DFT results

We ran r²SCAN on YSiH [I4$_{1}$/amd] and found that its formation energy is -0.77 eV per atom.
We ran r²SCAN on La$_{3}$PbH [Pm$\bar{3}$m] and found that its formation energy is -0.55 eV per atom.
We ran PBE on MgMnB$_{4}$ [Cmmm] and found that its formation energy is -0.27 eV per atom.
We ran r²SCAN on TlBi [Fm$\bar{3}$m] and found that its formation energy is 0.18 eV per atom.
We ran r²SCAN on AlSnAsO$_{6}$ [P312] and found that its formation energy is -2.06 eV per atom.
We ran r²SCAN on NaCaAs [P4/nmm] and found that its formation energy is -1.02 eV per atom.
We ran HSE06 on Na$_{2}$Ba$_{2}$O [Ibam] and found that its formation energy is -1.08 eV per atom.
When InSn$_{2}$Br$_{4}$Cl [I4/mcm] is calculated with r²SCAN, the formation energy is -0.88 eV per atom.
When TeO$_{2}$ (tellurium dioxide) [Pma2] is calculated with r²SCAN+rVV10, the formation energy is -0.81 eV per atom. As measured, TeO2 (P41212) has a formation enthalpy of -322.7 kJ/mol.
When La$_{2}$C$_{2}$I [Pnma] is calculated with r²SCAN, the formation energy is -0.91 eV per atom.
We ran r²SCAN on RbBiHf$_{2}$O$_{6}$ [R3] and found that its formation energy is -2.85 eV per atom.
We ran r²SCAN+rVV10 on Mg2TiNiH6 [P4/mmm] and found that its formation energy is -0.28 eV per atom.